ZrTaW₄N₆ (P3m1)
functional: DFT (PBEsol)
theoretical band gap: 0.00 eV

TaSbSe5 (P2/m)
functional: DFT (PBE)
remark: doubtful: it includes the strain energy of another functional's geometry
formation energy: -0.09 eV/atom

rhombohedral tetraaluminium tricarbide (R3̄m), under biaxial strain of +3% in the (0001) plane, other dimensions fixed
functional: DFT (PBEsol)
hole mass (harmonic mean over directions): 0.684 m_e
energy relative to the unstrained cell: 26.67 meV/atom
mean in-plane stress, positive in tension: 11.60 GPa

ordered CoGe₀.₅Si₀.₅ (P2₁), shear strain of +0.75% between the [010] and [001] directions
functional: MACE-MPA-0 (machine-learned potential)
energy relative to the unstrained cell: 0.225 meV/atom
shear stress: 0.830 GPa

FeCoB (Ima2), (001) in-plane biaxial strain of -1.5%
functional: PET-OMat-S (machine-learned potential)
volume: 8.7 Å³/atom

Zn2SnSiO6 (R3)
functional: rigid-ion Morse (force field)
bulk modulus: 159 GPa

Cd₆SSe₂Te₃ (Cm), under biaxial strain of -2.25% in the (001) plane, other dimensions fixed
functional: DFT (PBE)
energy relative to the unstrained cell: 9.921 meV/atom
mean in-plane stress, positive in tension: -2.226 GPa

ordered SrHf₀.₅Ti₀.₅O₃ (P4/mmm), uniaxial [001] strain of -1.2%
functional: DFT (PBEsol)
volume: 12.7 Å³/atom

CsCl-type cobalt monosilicide (Pm3̄m)
functional: PET-OMat-S (machine-learned potential)
volume: 10.8 Å³/atom

La₃AgGeS₇ (P6₃), (0001) in-plane biaxial strain of +2%
functional: DFT (PBE)
hole mass (harmonic mean over directions): 1.223 m_e
energy relative to the unstrained cell: 5.326 meV/atom
mean in-plane stress, positive in tension: 1.854 GPa

Mg₂PbSn₂S₅ (I4/mmm)
functional: DFT (PBE)
lowest optical phonon at the zone centre (negative if imaginary): -104.7 cm⁻¹

TlCrSi₂O₆ (C222)
functional: r2SCAN meta-GGA
largest spin moment on one atom: 2.760 μB

HfZr₂WF₁₂ (R3̄m)
functional: DFT (PBEsol)
remark: doubtful: it relaxed to a cell whose proportions differ from the given one's by over 8%
formation energy: -3.02 eV/atom

SnHgSe₂ (P6̄m2), lattice fixed to that of PbHgSe₂
functional: PBE+D3(BJ)
mean distance to the nearest neighbour: 2.708 Å
mean distance from the Sn site to its 3 nearest neighbours: 2.830 Å

ordered Sr₀.₅Ca₀.₅CuSb (P3̄m1), uniaxial [0001] strain of +1%
functional: DFT (PBE)
volume: 25.3 Å³/atom

Y₂Sc₂InN₅ (R3m), -2.25% axial strain along [0001] at fixed cross-section
functional: DFT (PBEsol)
hole mass (harmonic mean over directions): 0.582 m_e
energy relative to the unstrained cell: 7.529 meV/atom
uniaxial stress, positive in tension: -8.251 GPa

NiMn (P4/mmm)
functional: DFT-LDA
remark: doubtful: the run may have ended in a false, metastable or unconverged electronic or spin state
formation energy: -0.01 eV/atom

Ga₃SbTe₆ (R3m)
functional: r2SCAN+D3(BJ)
density of states within about 0.2 eV of the Fermi level: 0.315 states/eV per atom

beta-quartz silicon(IV) oxide, uniaxial [0001] strain of -1%
functional: DFT (PBE)
theoretical smallest direct gap: 6.201 eV
measured: unstrained SiO2 (P42/mnm): optical gap 8.75 eV (single crystal, 290 K, optical absorption threshold)

Ru₃NiSi₄ (Pm), (100) in-plane biaxial strain of -3.6%
functional: PBEsol+SOC
density of states within about 0.2 eV of the Fermi level: 0.370 states/eV per atom

Fe₂SbPSe₆, nanosheet, lattice fixed to that of Mn₂SbPSe₆
functional: DFT (PBEsol)
remark: doubtful
work function: 4.61 eV

ordered Mg₀.₂₅Cd₀.₅Zn₀.₂₅Te (I4̄), under biaxial strain of +1% in the (001) plane, other dimensions fixed
functional: DFT (PBE)
hole mass (harmonic mean over directions): 0.217 m_e
energy relative to the unstrained cell: 1.383 meV/atom
mean in-plane stress, positive in tension: 0.762 GPa

CsCl-type caesium bromide (Pm3̄m)
functional: SCAN
remark: doubtful
hole mass (harmonic mean over directions): 1.200 m_e

B2 TiRu, +3% axial strain along [001] at fixed cross-section
functional: SevenNet-l3i5 (machine-learned potential)
remark: without LO-TO splitting
highest zone-center phonon frequency: 131 cm-1